| formula | symmetry | system | functional | remark | result | measured |
|---|---|---|---|---|---|---|
| FeSi-type MnSi | - | +0.5% isotropic strain within the (001) plane | DFT (LDA) | - | density of states N(E) averaged over approximately EF ± 0.2 eV 0.857 states/eV per atom; near-EF spin polarization -23.03 %; highest spin magnetic moment among all atomic sites 0.821 μ_B | unstrained MnSi (B20, P213): ordered moment = 0.4 μB (for Mn, approximate, low-temperature helical phase) |
| La2Co3Cu3 | Pmmm | +1.2% biaxial strain in the (001) plane | RPBE | doubtful | density of states N(E) averaged over approximately EF ± 0.2 eV 0.661 states/eV per atom | - |
| ZnCd5SSe5 | Cm | -1.2% strain applied along the [010] axis | DFT-r2SCAN | - | electron effective mass m* 0.11 m_0 | - |
| tetragonal FeTe | P4/nmm | - | DFT-HSE06 | - | magnetic moment per atom 1.45 Bohr magnetons per atom | - |
| Ga2InScO6 | Cm | +1% isotropic strain within the (001) plane | DFT-PBEsol | - | electron effective mass m* 0.30 m_0 | - |
| GaP | - | - | LAK | - | average volume per atom 21.0 A^3/atom | volume = 20.24 Å³/atom (diffraction) |
| Sn2SSe | - | sheet | DFT-PBE | doubtful | electron effective mass m* 0.16 m_0 | - |
| NbZrN2 | I41/amd | +1% isotropic strain within the (001) plane | DFT (LDA) | - | strain component in the direction normal to (001) -0.359 % | - |
| fluorite-type NiSi2 | - | -1.5% isotropic strain within the (001) plane | PET-MAD-S 1.6 (machine-learned potential) | - | E_strain 5.266 meV atom⁻¹; direction-averaged in-plane stress σip (positive for tension) -4.327 GPa | - |
| ordered In0.4Ga0.2Al0.4P | Cm | - | GFN1-xTB (tight binding) | without LO-TO splitting | highest Γ-point phonon frequency 397 cm^-1 | - |
| AuPdAl2 | Fm-3m | - | DFT (LDA) | - | C44 67.48 GPa | - |
| NbTlC2 | P63mc | - | DFT-r2SCAN | - | average volume per atom 16.4 A^3/atom | - |
| VB | Fm-3m | - | DFT-PBEsol | - | bulk modulus 248 GPa | - |
| NiPO3 | R3m | - | DFT-PBEsol | - | enthalpy of formation -1.07 eV atom⁻¹ | - |
| NbIn2SbO8 | Cm | - | DFT-r2SCAN | - | mean distance between the indium site and the 6 closest atoms 2.180 angstrom | - |
| ScCu2GaO4 | P-3m1 | +1.6% uniaxial strain along [0001] | DFT-r2SCAN | - | computed lowest direct band-gap energy E_dir 1.997 eV | - |